Computed values

| formula | space group | case | observed | theory | remark | result |
|---|---|---|---|---|---|---|
| BiNa<sub>2</sub>KO<sub>4</sub> | I-42m | - | - | DFT (PBEsol) | without LO-TO splitting | highest zone-center phonon 605 cm-1 |
| RbAsSe<sub>3</sub> | Immm | - | - | DFT (r2SCAN) | - | volume 32.9 Å³/atom |
| AlPt<sub>2</sub>CdBa | I-4m2 | on the lattice of BaCdPt2In | - | DFT (r2SCAN) | - | density of states within about 0.2 eV of the Fermi level 0.459 states/eV per atom |
| CaMgTe2 | R-3m | - | - | ωB97X | - | calculated band gap 6.49 eV |
| Ni<sub>2</sub>KSe<sub>2</sub> | I4/mmm | at 12 GPa | Ni2KSe2 (I4/mmm) at ambient pressure: volume 20.49 Å³/atom (300 K, diffraction) | DFT (r2SCAN) | - | volume 16.8 Å³/atom |
| Ta<sub>4</sub>N<sub>3</sub> | I4/mmm | - | - | DFT (r2SCAN) | - | volume 11.8 Å³/atom |
| AuPt2 | P-3m1 | - | - | LAK | - | formation energy 0.04 eV/atom |
| Ca2CuO3 | Immm | +2% biaxial strain in the (100) plane | - | DFT (PBEsol) | - | density of states within about 0.2 eV of the Fermi level 0.120 states/eV per atom; energy relative to the unstrained cell 10.81 meV/atom; mean in-plane stress, positive in tension 6.834 GPa |
| BiSBr | P2<sub>1</sub>/m | - | BiSBr (SbSI type, Pnma): band gap 1.88 eV | DD-RSH-CAM | - | calculated band gap 2.48 eV |
| alpha-Sn | Fd-3m | - | volume 34.19 Å³/atom (diffraction) | mBEEF | - | volume 35.2 Å³/atom |
| HfSeH2 | R3m | - | - | HISS | - | calculated smallest direct gap 1.739 eV |
| Sn<sub>2</sub>ZrS<sub>2</sub>Se<sub>4</sub> | P3m1 | - | - | rVV10 | - | hole mass (harmonic mean over directions) 0.864 m_e; shear modulus (Hill average) 18.76 GPa; Young's modulus (Hill average) 47.78 GPa; elastic constant C11 104.5 GPa; elastic constant C12 28.20 GPa |
| ordered ZnGeP<sub>1.5</sub>Sb<sub>0.5</sub> | C2 | -3.6% uniaxial strain along [010], other dimensions held | - | DFT (PBEsol) | - | energy relative to the unstrained cell 10.14 meV/atom; uniaxial stress, positive in tension -4.253 GPa |
| Tl3Ga3SeS2Te3 | P1 | at 1 GPa | - | rVV10 | - | calculated band gap 0.30 eV |
| Al<sub>4</sub>RuTi | Amm2 | - | - | rMS-RPBEl | - | formation energy -0.44 eV/atom |
| Cd5S3Se2 | R-3m | - | - | DFT (PBEsol) | - | density of states within about 0.2 eV of the Fermi level 0.139 states/eV per atom |
| Hf<sub>3</sub>Te<sub>2</sub> | I4/mmm | +1.5% uniaxial strain along [100] | - | rev-vdW-DF2 | - | volume 25.4 Å³/atom |
| AuPdSrSiGe | C2 | - | - | DFT (r2SCAN) | - | volume 19.8 Å³/atom |
| PbCo<sub>2</sub>La<sub>2</sub>Si | P4mm | - | - | DFT (r2SCAN) | - | lowest optical phonon at the zone centre (negative if imaginary) 82.67 cm⁻¹ |
| AuKI<sub>2</sub> | C2/m | - | - | DFT (r2SCAN) | - | lowest optical phonon at the zone centre (negative if imaginary) 44.89 cm⁻¹; mean electronic relative permittivity 3.402; long-wavelength refractive index (mean over directions) 1.845 |
| chalcopyrite InCuSe<sub>2</sub> | I-42d | +0.8% uniaxial strain along [110] | - | DFT (r2SCAN) | - | energy relative to the unstrained cell 0.316 meV/atom; uniaxial stress, positive in tension 0.511 GPa |
| KPF<sub>6</sub> | R-3 | - | - | DFT (r2SCAN) | doubtful: two programs disagree under PBEsol | lattice constant a 7.149 Å |
| AlInBa | I4/mmm | - | - | PET-OMAD-S (machine-learned potential) | - | volume 30.6 Å³/atom |
| SnGa<sub>2</sub>Sr<sub>3</sub>Si | Imm2 | - | - | r2SCAN+rVV10+SOC | - | volume 28.5 Å³/atom |